With DFT (r2SCAN), we obtain for NbCrCN [P3m1] (+3% biaxial strain in the (11-20) plane) a density of states within about 0.2 eV of the Fermi level of 0.137 states/eV per atom, an energy relative to the unstrained cell of 35.76 meV/atom and a mean in-plane stress, positive in tension of 19.35 GPa.

With AM05, we obtain for ordered Ag2Se0.25S0.75 [Pm-3m, #221] a formation energy of 0.04 eV per atom.

Calculations on ZrTi2N3 [P-3m1] (at 2.5 GPa) with PET-OMat-S (machine-learned potential) (remark: without LO-TO splitting) yield a highest zone-center phonon frequency of 562 cm⁻¹.

With PBE+D3(BJ), we obtain for Ti2SnMoS8 (titanium tin molybdenum sulfide) [P3m1, #156] a density of 4.164 g/cm³, a mean distance to the nearest neighbour of 2.464 Å, a lattice constant a of 3.338 Å, a lattice constant c of 23.43 Å and a mean distance from the Sn site to its 6 nearest neighbours of 2.538 Å.

With rev-vdW-DF2, we obtain for ordered In0.5Sc0.5N [P3m1, #156] (+2% uniaxial deformation along [1-100], cell otherwise fixed) an energy relative to the unstrained cell of 3.977 meV/atom and a uniaxial stress, positive in tension of 4.148 GPa.

With SevenNet-l3i5+D3(BJ) (machine-learned potential), we obtain for ScAlO3 (scandium aluminum oxide) [Cm, #8] (-2% (100) biaxial strain) a volume of 10.7 Å³ per atom. Experiment gives unstrained ScAlO3 (Pnma) a volume of 9.30 Å³/atom (diffraction).

With DFT (r2SCAN), we obtain for ZnTiAg2 [Fm-3m] a density of 8.498 g/cm³, a mean distance to the nearest neighbour of 2.754 Å, a lattice constant a of 6.359 Å and a mean distance from the Ag site to its 8 nearest neighbours of 2.754 Å.

With PBEsol+D3(BJ), we obtain for ordered In0.25Ga0.75Se0.25S0.75 [P3m1, #156] a volume of 22.0 Å³ per atom.

Calculations on Hf2Ni3Si4 [Cmce] with DFT (PBE) yield a longest distance from Si to its first shell of neighbours of 2.815 Å.

Calculations on Al4AsP3 [P-43m] with PBE0 yield a calculated smallest direct gap of 2.681 eV.

Calculations on a sheet of Ga4SeS3 (+0.8% uniaxial strain in its plane, at right angles to a shortest lattice vector) with DFT (r2SCAN) (remark: doubtful) yield an ionization potential of 6.34 eV.

With rVV10, we obtain for ordered Sn0.2Ge0.8Se0.2Te0.8 [R3m, #160] (+2.4% biaxial strain in (0001), no Poisson relaxation) a mean distance to the nearest neighbour of 2.910 Å, a shortest distance from Se to its first shell of neighbours of 2.897 Å and a longest distance from Se to its first shell of neighbours of 3.283 Å.